Within r²SCAN, monoclinic PbSnSeS in C2/m, No. 12 is found to have a highest phonon frequency at q = 0 for the cell used in the calculation of 198.1 cm⁻¹.

Within LDA, tetragonal PbAgO2 in P4/mmm, No. 123 (remark: without LO-TO splitting) is found to have a maximum zone-center phonon frequency (no LO-TO splitting) of 569 cm⁻¹.

tetragonal Mg2Sc3Cu in P4/mmm, No. 123 was studied in r²SCAN, where its atomic volume equals 21.3 A^3/atom.

A15 Fe in Pm-3n, No. 223 was studied in r²SCAN (remark: doubtful: two programs disagree under PBEsol), where its spin polarization near EF equals -67.77 %.

Within PET-OMAD-S (machine-learned potential), trigonal Mg2STe in P3m1, No. 156 is found to have a bulk modulus K of 42 GPa.

CdGa4P4Se in R3m was studied in BEEF-vdW, where its atomic volume equals 22.5 A^3/atom.

Within GGA-PBEsol, orthorhombic MgCd3Se2Te2 in Cmm2, No. 35 is found to have an effective mass of electrons of 0.09 m0.

trigonal IrAl3 in P-3m1, No. 164 was studied in revTPSS, where its atomic volume equals 15.1 A^3/atom.

Within r²SCAN, MgMoNi2C in P4/mmm is found to have an atomic volume of 12.2 A^3/atom.

Within GGA-PBEsol, tetragonal BaPdSiGe2 in I4mm, No. 107 (remark: without LO-TO splitting) is found to have a maximum zone-center phonon frequency (no LO-TO splitting) of 283 cm⁻¹.

Within r²SCAN, Cr3Si in Fm-3m (-1.6% uniaxial strain along [001]) (remark: doubtful; without LO-TO splitting) is found to have a maximum zone-center phonon frequency (no LO-TO splitting) of 365 cm⁻¹.

α′-Ga2S3 in Cc, No. 9 (+2.4% equibiaxial strain in (001)) was studied in r²SCAN, where its total (electronic + ionic) dielectric constant equals 9.3. In experiments on unstrained Ga2S3 (γ, F-43m), the static permittivity is 7.5 (298 K, infrared reflectivity).

Within GGA-PBEsol, orthorhombic RbZnAuS2 in Cmme, No. 67 is found to have a ΔHf of -0.77 eV/atom.

trigonal AgGaS2 in P3m1, No. 156 was studied in r²SCAN, where its highest phonon frequency at q = 0 for the cell used in the calculation equals 367.1 cm⁻¹.

Within PET-OMAD-S (machine-learned potential), tetragonal Mo3Au2 in I4/mmm, No. 139 is found to have an atomic volume of 15.9 A^3/atom.

Within MS1, cubic MnGe in P213, No. 198 is found to have a net magnetic moment μ of 1.19 Bohr magnetons per atom. In the lab, MnGe (P213) shows a saturation moment per atom of 1 μB (cubic B20 (FeSi type), ceramic, high-field magnetisation).

rhombohedral LiBiS2 in R-3m, No. 166 (-1.5% equibiaxial strain in (0001)) was studied in LDA, where its elastic strain energy equals 3.544 meV atom⁻¹ and its average of the two in-plane principal stresses (tension taken as positive) equals -1.790 GPa.

Within HSE, tetragonal CaPtFeSi2 in I-4m2, No. 119 is found to have a frequency of the lowest Γ-point optical mode (negative values denote imaginary frequencies) of 172.5 cm⁻¹.

monoclinic InAlGa2TeSe3 in Cm, No. 8 ((100) biaxial strain, ε∥ = +1.6%, ε⊥ = 0) was studied in mBEEF, where its theoretical band-gap energy equals 1.00 eV.

Within LDA, orthorhombic TaMoAs2 in Imm2, No. 44 is found to have an atomic volume of 16.2 A^3/atom.

Within DD-PBE0, tetragonal RbKCd2Cl4Br2 in I4/mmm, No. 139 is found to have a theoretical band-gap energy of 3.92 eV.

Within MACE-MPA-0 (machine-learned potential), rhombohedral SrAlGaB2O7 in R3, No. 146 (+1.5% equibiaxial strain in (0001)) is found to have an atomic volume of 15.0 A^3/atom.

Within r²SCAN, tetragonal Nb2FePtSn2 in I-42d, No. 122 (+3% equibiaxial strain in (100)) is found to have an elastic strain energy of 29.40 meV atom⁻¹ and an average of the two in-plane principal stresses (tension taken as positive) of 8.039 GPa.

Within PET-OMAD-S+D3(BJ) (machine-learned potential), hexagonal GaAlTe2 in P-6m2, No. 187 is found to have a ΔHf of -0.24 eV/atom.